DFT results

Crystal	Space group	Case	Method	Remark	Result	expt.
In3ScAl2Sb6	Pmm2	-	LDA	-	me* 0.36 mₑ	-
VRh	No. 10	+2% biaxial strain in the (001) plane	LDA	-	mean atomic volume 13 Å3/atom	unstrained VRh (P4/mmm): volume = 13.58 Å³/atom (diffraction)
Ti2NAs	No. 194	-	HSE06	without LO-TO splitting	maximum zone-center phonon frequency (no LO-TO splitting) 551 cm^-1	-
BaZn2PtAu	No. 107	-	MACE-MPA-0 (machine-learned potential)	without LO-TO splitting	maximum zone-center phonon frequency (no LO-TO splitting) 155 cm^-1	-
RbBaHgBi	No. 216	-	MN15-L	-	me* 0.19 mₑ	-
indium mononitride	No. 194	-	HSE06	-	calculated energy band gap 0.4 eV	InN (wurtzite, P63mc): band gap = 0.7 eV (298 K, approximate)
B2 NiMn	-	+0.8% uniaxial strain along [110]	MEAM (force field)	-	mean atomic volume 12 Å3/atom	unstrained NiMn (Pm-3m): volume = 13.23 Å³/atom (diffraction)
InSnO3	No. 162	-	HSE06+D3(BJ)	-	min. optical phonon freq. at Γ (imag. as negative) 101.3 cm^-1	-
molybdenum(IV) selenide	No. 186	-	r2SCAN+rVV10	-	calculated density 6.927 g/cm³; average nearest-neighbor distance ⟨dNN⟩ 2.545 Å; lattice constant a 3.296 Å; cell parameter along the c axis 12.94 Å; avg. NN distance at the Mo site (6 neighbors) 2.545 Å	MoSe2 (2H, P63/mmc): density = 6.9 g/cm³
RbAcS2	P63/mmc	-	SevenNet-0 (machine-learned potential)	-	GH 16.14 GPa; Hill Young's modulus EH 39.72 GPa; elastic modulus C11 55.60 GPa; elastic modulus C12 15.99 GPa; elastic modulus C13 10.53 GPa; elastic modulus C33 39.84 GPa	-
IrPtNi2Si2	No. 99	-	SevenNet-l3i5 (machine-learned potential)	without LO-TO splitting	maximum zone-center phonon frequency (no LO-TO splitting) 453 cm^-1	-
CsSrH2F	No. 123	at 1 GPa	HSE06	without LO-TO splitting	maximum zone-center phonon frequency (no LO-TO splitting) 1094 cm^-1	-
CuAl3As2Se2	No. 115	-	PBEsol	-	hole effective mass (harmonic mean over directions) 0.347 mₑ; GH 33.28 GPa; Hill Young's modulus EH 86.63 GPa; elastic modulus C11 127.9 GPa; elastic modulus C12 34.43 GPa	-
LiBiTi2O6	No. 99	-	r2SCAN+D3(BJ)-ATM	-	min. optical phonon freq. at Γ (imag. as negative) 65.63 cm^-1; average ε∞ 4.852; zero-frequency electronic refractive index (directional average) 2.203; birefringence n∥ − n⊥ relative to the optic axis -0.037	-
Zr3FeO	No. 221	-	SCAN+rVV10	not the ground state	density of electronic states g(E) within roughly 0.2 eV on either side of the Fermi level 0.861 states/eV per atom; near-EF spin polarization -41.65 %; maximum spin magnetic moment on a single atom 2.921 μ_B	-
Ta2Nb2CN	No. 156	-1% biaxial strain in the (11-20) plane	r2SCAN	-	lattice constant a 3.099 Å; cell parameter along the c axis 9.695 Å; calculated density 11.71 g/cm³; average nearest-neighbor distance ⟨dNN⟩ 2.161 Å; distance from carbon to the closest atom in its first coordination shell 2.166 Å; largest C–ligand distance in the first coordination shell 2.196 Å	-
Hf3TiC4	No. 139	-	PET-OMat-S (machine-learned potential)	without LO-TO splitting	maximum zone-center phonon frequency (no LO-TO splitting) 656 cm^-1	-
Li2HgSiSe4	No. 121	-	PBEsol	-	K0 38 GPa	-
AlIn3NP2As	No. 6	-	SOGGA11	-	mean atomic volume 22 Å3/atom	-
TiNbMoAl	No. 99	-	HSE06	-	mean atomic volume 16 Å3/atom	-
Ag3In2Ge	P6/mmm	-	MACE-MPA-0 (machine-learned potential)	-	mean atomic volume 23 Å3/atom	-
Cr2Mn	Cmcm	+0.8% biaxial strain in the (010) plane	PBEsol	-	min. optical phonon freq. at Γ (imag. as negative) 124.1 cm^-1	-
CdMg3O4	R-3m	-	PBEsol	-	enthalpy of formation -2.3 eV per atom	-
tetragonal copper cadmium germanium selenide	-	-	PBEsol	-	mean atomic volume 23 Å3/atom	-
Mg2AuCu	No. 123	-	optB88-vdW	-	density of electronic states g(E) within roughly 0.2 eV on either side of the Fermi level 0.290 states/eV per atom; mean carrier speed at the Fermi energy 11.34 10⁵ m/s	-
W2CrSe4Te2	P3m1	-	HSEsol	not the ground state; doubtful	calculated energy band gap 1.2 eV	-
Ba2InO3Br	No. 129	+2% biaxial strain in the (001) plane	r2SCAN	-	E_strained − E_unstrained 7.139 meV per atom; mean in-plane stress (negative in compression) 2.760 GPa	-
Nb3SeTe8	C2/m	-	HISS	-	calculated energy band gap 0.0 eV	-
InGa2AlAs4	No. 82	-	r2SCAN0	-	calculated direct band gap 2.280 eV	-
InAl4P5	I-4	-	r2SCAN	-	calculated density 2.932 g/cm³; average nearest-neighbor distance ⟨dNN⟩ 2.385 Å; lattice constant a 8.774 Å; cell parameter along the c axis 5.556 Å; avg. NN distance at the P site (4 neighbors) 2.406 Å	-
TaRuNiCu	No. 47	-	MACE-MPA-0 (machine-learned potential)	-	min. optical phonon freq. at Γ (imag. as negative) 109.0 cm^-1	-
SrRuTeO6	No. 149	-	PBEsol	-	mean atomic volume 14 Å3/atom	-